Simulation summary

NbTiO4 (Cmmm, #65) | DFT (r2SCAN) | volume: 11.1 Å³/atom
NbMoS2Se2 (P3m1), neutral Se vacancy (next to 3 Nb), 24-atom cell | r²SCAN+D3(BJ) (remark: doubtful) | density of states within about 0.4 eV of the Fermi level: 0.211 states/eV per atom
NbSe2 (P63/mmc), neutral Se vacancy (site 1 of 2), 36-atom cell | GFN1-xTB (tight binding) | density of states within about 0.4 eV of the Fermi level: 0.996 states/eV per atom
niobium iron antimonide half-Heusler, substitutional zirconium impurity at the niobium site, 1 in every 8 substituted | MACE-MPA-0 (machine-learned potential) | substitution energy: -0.49 eV
GeSi2N4 (Pm, #6) | DFT (PBEsol) | mean distance from Ge to its 4 nearest neighbours: 1.812 Å
GaAlSbBi (P3m1, #156), biaxially strained by +0.75% in the ordered crystal's own (0001) plane | PBE+D3 | theoretical gap between filled and empty levels: 0.000 eV
aluminum antimonide (AlSb), neutral vacant aluminum site, 32 atoms per supercell | DFT (PBEsol) (remark: doubtful: the moment doesn't fit the electron count, so bands are partly filled on this k-mesh) | net spin moment of the cell: 1.597 μB | largest spin moment on one atom: 0.097 μB
Sn8AuPd, (010) surface slab, thickness t ≈ 12 Å (ordered-cell indices), In substitution at the outermost Sn sites | DFT (PBEsol) (remark: doubtful) | density of states within about 0.2 eV of the Fermi level: 0.421 states/eV per atom
(010)-oriented NiPdGeSi surface (Pmn21, #31), 11.5 Å thick | DFT (PBE) | surface energy: 1.28 J/m2
(001)-oriented CrTa2Si6 surface (C222, #21), 6.5 Å thick | DFT (PBEsol) (remark: doubtful) | mean distance to the nearest neighbour: 2.498 Å | distance between the film's outermost nuclei: 4.268 Å | shortest distance between two atoms: 2.483 Å
(100)-oriented Mo3TiCN surface (Imm2, #44), 6.4 Å thick | DFT (PBE) | mean distance to the nearest neighbour: 2.056 Å | distance between the film's outermost nuclei: 4.534 Å | shortest distance between two atoms: 1.983 Å
(11-20)-oriented CoRh surface (R-3m, #166), 7.9 Å thick | DFT (PBE) | net moment: 1.22 μB/atom
(11-20)-oriented ordered In0.5Ga0.5Sb surface (P3m1, #156), 6.7 Å thick | PET-MAD-S 1.6+D3(BJ) (machine-learned potential) | surface energy: 0.57 J/m2
ordered In0.8Al0.2P (R3m, #160) | PET-MAD-S 1.6 (machine-learned potential) (remark: without LO-TO splitting) | top optical phonon: 439 cm-1
Sn2SSe3 (P21/m), sheet, 2 layers | PBE0@PBE | ionization energy: 6.83 eV
magnesium silicon nitride (MgSiN2) (P3m1, #156) | DFT-LDA | theoretical widest gap near the Fermi level: 1.521 eV | theoretical gap between filled and empty levels: 1.521 eV; vs expt.: MgSiN2 (wurtzite-type superstructure, orthorhombic, Pna21): band gap = 5.6 eV (powder, X-ray absorption and emission spectroscopy)